Simulation summary

LaCuSbO [P4/nmm] by r²SCAN → cell volume per atom 21 Å³ per atom
NaCd(CO3)2 [C2/c] by r²SCAN → cell volume per atom 12 Å³ per atom
La3MgO [Pm-3m] by r2SCAN+rVV10 → cell volume per atom 27 Å³ per atom
LiGeSe [R-3m] by r²SCAN → cell volume per atom 22 Å³ per atom
SrIr3Ga4 [P4/mmm] by r²SCAN → cell volume per atom 18 Å³ per atom
N2BrCl [C2/c] by r2SCAN+rVV10 → cell volume per atom 26 Å³ per atom
Ta3Pd2 [I4/mmm] by r²SCAN → cell volume per atom 17 Å³ per atom
PdSeBr3 [C2/c] by r2SCAN+rVV10 → cell volume per atom 31 Å³ per atom
Pt2CuZn3 [P-3m1] by r²SCAN → cell volume per atom 14 Å³ per atom
Mg2Zn17 [R-3m] by r²SCAN → cell volume per atom 15 Å³ per atom
Na5PaTe5 [C2/m] by r2SCAN+rVV10 → cell volume per atom 34 Å³ per atom
LaSc2NiIr2Sn3 [Amm2] by r²SCAN → cell volume per atom 20 Å³ per atom
CuP4O11 [P-1] by r²SCAN → cell volume per atom 12 Å³ per atom; vs observed: volume 12.28 Å³/atom (diffraction)
W2NiB2 [Immm] by r²SCAN → cell volume per atom 10 Å³ per atom
K2Tb2ZrSe6 [C2/m] by r2SCAN+rVV10 → cell volume per atom 30 Å³ per atom
Na2Al2O(BO3)2 [Cc] by r²SCAN → cell volume per atom 12 Å³ per atom; vs observed: Na2Al2O(BO3)2 (P-31c): volume 11.78 Å³/atom (diffraction)